Simulation summary

Q: What does PBE+D3(BJ) give for SrCuP (space group P6$_3$/mmc)?
A: The average DOS within approximately ±0.2 eV of the Fermi level is 0.121 states/eV per atom.

Task: estimate the r2SCAN meta-GGA result for MoTaW$_2$ (space group P4mm).
Answer: bulk resistivity × MFP, directional mean 8.908 10⁻¹⁶ Ω m², basal-plane ρλ 8.917 10⁻¹⁶ Ω m², ρλ along the c-axis 8.891 10⁻¹⁶ Ω m², ν$_{VRH}$ 0.304, v$_L$ (polycrystal) 5.203 km/s and transverse sound velocity v$_t$ of the polycrystalline aggregate 2.761 km/s

Task: estimate the TPSS result for CuIr (space group P4/mmm).
Answer: average DOS within approximately ±0.4 eV of the Fermi level 1.350 states/eV per atom

Q: What does PBE0@PBE give for zinc oxide?
A: The computed E$_g$ (direct) is 3.286 eV.
In the lab, it shows a band gap of 3.4 eV (0 K).

Q: What does LAK give for tin tungstate (space group I4$_1$md) (remark: doubtful: it includes the strain energy of another functional's geometry)?
A: The ΔE$_{mix}$ vs. P42/mnm SnO$_2$ and P42/mnm WO$_2$ is 155.6 meV per atom.

Q: What does DFT (PBEsol) give for cubic boron phosphide?
A: The a-axis lattice constant is 4.520 Å, the crystallographic density D$_x$ is 3.005 g/cm3, the ⟨d$_{NN}$⟩ is 1.957 Å and the average distance d$_{avg}$ from B to the 4 nearest atoms is 1.957 Å.
When it is measured, a = 4.538 Å (zincblende, 298 K) and the density is 2.91 g/cm³ (zincblende).

Q: What does optB88-vdW give for β-silicon carbide?
A: The atomic volume is 10.5 A^3/atom.
Measurements on it find a volume of 10.35 Å³/atom (diffraction).

Task: estimate the r2SCAN meta-GGA result for HfNbC2 (space group P-3m1).
Answer: E$_{form}$ -0.46 eV atom⁻¹